Calculated properties

Within GGA-PBE, Al3Zr3C5 (No. 194) (remark: doubtful: it includes the strain energy of another functional's geometry) is found to have a formation energy from the elements of -0.62 eV/atom.
Zn6S3SeTe2 (No. 25) was studied in LDA, where its formation energy from the elements equals -0.68 eV/atom.
Within GGA-PBEsol, NbTaCN (No. 123) is found to have a formation energy from the elements of -0.91 eV/atom.
Within GGA-PBEsol, ordered Ga0.75In0.25N (No. 8) is found to have a formation energy from the elements of -0.39 eV/atom.
Within r²SCAN, PtRhW6 (No. 123) (remark: doubtful: it includes the strain energy of another functional's geometry) is found to have a formation energy from the elements of 0.11 eV/atom.
A sheet of PbBi2Te4 was studied in GGA-PBE (remark: doubtful: it includes the strain energy of another functional's geometry), where its formation energy from the elements equals -0.27 eV/atom.
Within PBE+U, Pd4Gd2TmGe4 (No. 71) is found to have a formation energy from the elements of -0.85 eV/atom.
Within PET-OMat-S (machine-learned potential), SbB2As3 (No. 187) (remark: doubtful: it includes the strain energy of another functional's geometry) is found to have a formation energy from the elements of 0.43 eV/atom.
Ni2LuSi2 (No. 139) was studied in MACE-MPA-0 (machine-learned potential), where its formation energy from the elements equals -0.84 eV/atom.
Zn2Ti (No. 194) was studied in SevenNet-l3i5 (machine-learned potential), where its formation energy from the elements equals -0.22 eV/atom.
2H-Si0.5Ge0.5 was studied in GGA-PBE, where its formation energy from the elements equals 0.05 eV/atom.
Within LDA, ReTaSe4 (No. 187) (remark: doubtful: it includes the strain energy of another functional's geometry) is found to have a formation energy from the elements of -0.47 eV/atom.
MnHgSSe (No. 8) was studied in PET-OMat-S (machine-learned potential) (remark: doubtful), where its formation energy from the elements equals -0.29 eV/atom.
Mg4As2O9 (No. 165) (P-3c1 chemical order, 50% hetero-pairs) was studied in GGA-PBE, where its formation energy from the elements equals -2.03 eV/atom.
Within PET-OMAD-S (machine-learned potential), ordered Hf0.25Zr0.25Ti0.5S2 (No. 12) is found to have a formation energy from the elements of -1.46 eV/atom.
Within LDA, MgSnO2 (No. 99) is found to have a formation energy from the elements of -2.08 eV/atom.
Within SCAN, Ti3TaSi4 (No. 47) (remark: doubtful: it includes the strain energy of another functional's geometry) is found to have a formation energy from the elements of -0.45 eV/atom.
PdIrTi6 (No. 187) was studied in GGA-PBEsol, where its formation energy from the elements equals -0.32 eV/atom.
Within LAK, Ni3PdGe4 (No. 6) (remark: doubtful: it includes the strain energy of another functional's geometry) is found to have a formation energy from the elements of -0.17 eV/atom.
Within PET-OMat-S+D3(BJ) (machine-learned potential), Cu2ZnSnS4 (Pmn21) is found to have a formation energy from the elements of -0.52 eV/atom. Experimentally, Cu2ZnSnS4 (I-4) has a formation enthalpy of -467.6 kJ/mol.
A 2D slab of ordered Bi2Te0.5Se2.5 was studied in r²SCAN (remark: doubtful: it includes the strain energy of another functional's geometry), where its formation energy from the elements equals -0.40 eV/atom.
NiRu3GeSi3 (No. 6) was studied in GGA-PBEsol, where its formation energy from the elements equals -0.54 eV/atom.
AgIrW2 (No. 25) was studied in PET-OMat-S (machine-learned potential), where its formation energy from the elements equals 0.24 eV/atom.
SnP (tin monophosphide) (No. 164) was studied in r²SCAN (remark: doubtful: it includes the strain energy of another functional's geometry), where its formation energy from the elements equals 0.01 eV/atom.